Within HSE06@PBE, the (10-10) surface of wurtzite GeC (P63mc) (8.4 Å film, hydrogen-capped) is found to have a computed band gap of 3.64 eV. Within HSE06, a nanosheet of ScAgP2S6 (P-31c, #163) (1 layer) is found to have a computed band gap of 3.09 eV. Within HSE06@PBE, the (110) surface of Mg2CdZnO4 (P4mm) (4.4 Å film) is found to have a computed band gap of 2.77 eV. A nanosheet of tin platinum sulfide (SnPtS4) was studied in r²SCAN, where its computed band gap equals 1.47 eV. Within HSE06, a nanosheet of platinum sulfide (PtS2) (P-3m1, #164) (1 layer) is found to have a computed band gap of 2.73 eV. Experiment gives PtS2 (1T layered, P-3m1) a band gap of 1.03 eV (few layers, film, 3.8 nm, 77 K, STS). In2Sc2Se3Te3 (Imm2, #44) was studied in PBEsol, where its computed band gap equals 0.00 eV. Within PBEsol, the (010) surface of InGa5As6 (Cm) (18.2 Å film) is found to have a computed band gap of 0.70 eV. Within HSEsol, InAlAsSb (P3m1) is found to have a computed band gap of 0.57 eV. The (111) surface of diamond cubic Si (Fd-3m) (12.5 Å film, hydrogen-capped) was studied in HSE06@PBE, where its computed band gap equals 1.60 eV. In the lab, bulk Si (diamond, Fd-3m) shows a band gap of 1.11 eV (298 K). rock-salt GaN (Fm-3m, #225) was studied in HSE06@PBE, where its computed band gap equals 1.64 eV. Experiment gives GaN (P63mc) a band gap of 3.39 eV (300 K). Within HSE06, a nanosheet of InGaSeTe (P3m1, #156) (1 layer) is found to have a computed band gap of 2.52 eV. W2S3Se (Pm, #6) was studied in HSE06@PBE, where its computed band gap equals 1.48 eV. BiSbSeTe2 (R3m) was studied in HSE06 (remark: doubtful: the step to a band edge, which was taken from another method's bands, may not hold here), where its computed band gap equals 0.20 eV. lithium gallium aluminum oxide (Li3GaAl2O6) (C2/m, #12) was studied in PBE0@PBE, where its computed band gap equals 7.74 eV. The (11-20) face of CaFCl (P6_3/mmc, #194) (5.9 Å film) was studied in revPBE, where its computed band gap equals 4.93 eV. A nanosheet of Sb2S3 (R-3m, #166) (3 layers) was studied in HSEsol, where its computed band gap equals 0.83 eV. Experiment gives bulk Sb2S3 (orthorhombic, Pnma) a band gap of 1.72 eV (298 K, direct).